Compound, Symmetry, System, Method, Remark, Result, measured
GeSiO4, Imm2, under 2.5 GPa pressure, PET-MAD-S 1.6 (machine-learned potential), -, volume 17 Å³ per atom, -
InGaAlP3, Imm2, -, GFN1-xTB (tight binding), -, volume 23 Å³ per atom, -
Ba2TiTe4, I4/mmm, -, DFT-PBE, doubtful, density of states within about 0.2 eV of the Fermi level 0.188 states/eV per atom, -
Ge3HfSn2O9, P4mm, -, DFT-r2SCAN, -, calculated smallest direct gap 2.458 eV, -
InLiSe, P4/mmm, -, AM05, -, density of states within about 0.2 eV of the Fermi level 0.334 states/eV per atom; mean Fermi velocity 7.248 10⁵ m/s; shear modulus (Hill average) 13.70 GPa; Young's modulus (Hill average) 34.96 GPa; elastic constant C11 51.76 GPa; elastic constant C12 15.20 GPa, -
brookite TiO2, -, -, MACE-MPA-0 (machine-learned potential), -, volume 11 Å³ per atom, volume 10.72 Å³/atom (diffraction)
Ga3Al3AsP5, P1, -, PET-OMat-S (machine-learned potential), without LO-TO splitting, top optical phonon 427 cm⁻¹, -
MnCoPt4Al2, R-3m, -, PET-OMat-S (machine-learned potential), -, energy of formation -0.6 eV per atom, -
rutile GeO2, P42/mnm, -3.6% uniaxial strain along [001], DFT-PBEsol, -, volume 9 Å³ per atom, unstrained GeO2 (P42/mnm): volume 9.26 Å³/atom (diffraction)
Pt3Ga, Pm-3m, on the lattice of Fe3Ga, DFT-PBE, -, calculated band gap 0.0 eV, -
willemite-II Si3N4, I-43d, -, GFN1-xTB (tight binding), doubtful, hole mass (harmonic mean over directions) 2.371 m_e, -
YAlO3, R-3c, -, DFT-PBE, -, volume 10 Å³ per atom, YAlO3 (P63/mmc): volume 12.34 Å³/atom (diffraction)
NaAgSc2Te4, P4/mmm, -, PET-OMAD-S (machine-learned potential), -, elastic constant C44 15.14 GPa; Poisson's ratio (Hill average) 0.301; longitudinal speed of sound in a polycrystal 3.874 km/s; transverse speed of sound in a polycrystal 2.066 km/s; elastic Debye temperature 233.1 K, -
ZrTa2NbN4, P2/m, -, PW91, -, density of states within about 0.2 eV of the Fermi level 0.391 states/eV per atom, -
Pb8SSe3Te4, C2/m, -, PET-MAD-S 1.6 (machine-learned potential), -, volume 32 Å³ per atom, -
RuCoSi4, R-3m, -, PET-OMat-S (machine-learned potential), -, bulk modulus 159 GPa, -
TlCl, Cmcm, under biaxial strain of -0.5% in the (100) plane, DFT-PBEsol, without LO-TO splitting, top optical phonon 114 cm⁻¹, -
Al2PAs, R3m, under biaxial strain of +1.5% in the (0001) plane, GLLB-SC, -, calculated smallest direct gap 3.281 eV, -
MoSeS, P-3m1, +1.6% biaxial strain in the (0001) plane, DFT (LDA), doubtful: the gap is so narrow that the bands may be inverted, hole mass (harmonic mean over directions) 0.806 m_e, -
SnGeSeTe, Pmn2_1, -, HSE06@PBE, -, calculated smallest direct gap 0.908 eV, -
HfZrTi2O8, Pmmm, "+2% biaxial strain in the (001) plane, other dimensions held", DFT-PBE, -, "hole mass (harmonic mean over directions) 2.491 m_e; energy relative to the unstrained cell 15.86 meV/atom; mean in-plane stress, positive in tension 10.20 GPa", -
Cd5Sn, R32, under biaxial strain of -1% in the (0001) plane, PET-OMat-S (machine-learned potential), -, "energy relative to the unstrained cell 1.043 meV/atom; mean in-plane stress, positive in tension -0.718 GPa", -
Hg3ZnCdSeTe4, Cm, under biaxial strain of +2.4% in the (010) plane, DFT-PBE, -, volume 35 Å³ per atom, -
Ga2PCl, R3m, -, rev-vdW-DF2, -, volume 25 Å³ per atom, -